Simulation summary

At the r²SCAN level, tetragonal LuScO₃ (I4/mcm) shows a cell volume per atom of 12.1 Å³ per atom.

According to PBE, orthorhombic LiY₂Zn₈In (Pmmm) has a cell volume per atom of 18.6 Å³ per atom.

At the MACE-MPA-0 (machine-learned potential) level, MgZn2O3 (P3m1) shows a cell volume per atom of 12.3 Å³ per atom.

Experiment gives PbTe (Fm-3m) a volume of 29.18 Å³/atom (diffraction). At the rVV10 level, PbTe (Cmcm) shows a cell volume per atom of 35.4 Å³ per atom.

According to PBE, In2AlGaNAs3 (R3m) has a cell volume per atom of 23.0 Å³ per atom.

According to SevenNet-l3i5 (machine-learned potential), rhombohedral GaVCGe (R3m) has a cell volume per atom of 15.1 Å³ per atom.

According to PET-OMat-S (machine-learned potential), trigonal Co₂NiAg (P3m1) has a cell volume per atom of 12.7 Å³ per atom.

According to MACE-MPA-0+D3(BJ) (machine-learned potential), Bi2Sb2Se3Te3 (R3m) (-1% biaxial strain in the (0001) plane) has a cell volume per atom of 29.9 Å³ per atom.

At the PET-OMat-S+D3(BJ) (machine-learned potential) level, In2Ga2P3Sb (Cmm2) (Imm2 order) shows a cell volume per atom of 24.9 Å³ per atom.

At the SevenNet-l3i5 (machine-learned potential) level, orthorhombic RuNbO₄ (Cmmm) shows a cell volume per atom of 11.5 Å³ per atom.

At the r²SCAN level, rhombohedral Ti₄WC₅ (R-3m) shows a cell volume per atom of 10.2 Å³ per atom.

At the SevenNet-l3i5+D3(BJ) (machine-learned potential) level, orthorhombic Pb₃Zr₂TiO₉ (Amm2) (-1.5% isotropic strain within the (001) plane) shows a cell volume per atom of 13.9 Å³ per atom.

At the LDA level, SnSi5 (P3m1) shows a cell volume per atom of 21.8 Å³ per atom.

According to LDA, trigonal InGa₂Sb₃ (P3m1) has a cell volume per atom of 29.8 Å³ per atom.

Experiment gives MgS (Fm-3m) a volume of 17.61 Å³/atom (diffraction). According to AM05, hexagonal MgS (P6₃mc) has a cell volume per atom of 23.3 Å³ per atom.

As measured, ScLaO3 (Pnma) has a volume of 13.31 Å³/atom (diffraction). At the PBEsol level, ScLaO3 (C2/c) shows a cell volume per atom of 13.1 Å³ per atom.

According to vdW-DF-cx, hexagonal HfSiC₂ (P6₃mc) has a cell volume per atom of 13.2 Å³ per atom.

Measurements on unstrained YNbO4 (C2/c) find a volume of 12.22 Å³/atom (diffraction). At the MACE-MPA-0+D3(BJ) (machine-learned potential) level, fergusonite YNbO₄ (C2/c) (-0.8% uniaxial strain parallel to [100]) shows a cell volume per atom of 12.6 Å³ per atom.

At the SevenNet-l3i5 (machine-learned potential) level, monoclinic TiMo₂NiGe₈ (Pm) (-3% isotropic strain within the (010) plane) shows a cell volume per atom of 16.2 Å³ per atom.

According to SevenNet-0 (machine-learned potential), orthorhombic AuPb₂Si₂ (Aea2) has a cell volume per atom of 23.4 Å³ per atom.

At the Stillinger-Weber (force field) level, orthorhombic Cd₃SeTe₂ (C222) shows a cell volume per atom of 30.3 Å³ per atom.

In experiments on unstrained Sn (Fd-3m), the volume is 34.19 Å³/atom (diffraction). At the PBEsol level, α-Sn (+0.8% uniaxial strain parallel to [001]) shows a cell volume per atom of 34.8 Å³ per atom.

At the PW91 level, InGaBi2 (P4/mmm) shows a cell volume per atom of 28.1 Å³ per atom.

At the PBE level, ZrTiS4 (P4/nbm) (started as Pban) shows a cell volume per atom of 19.8 Å³ per atom.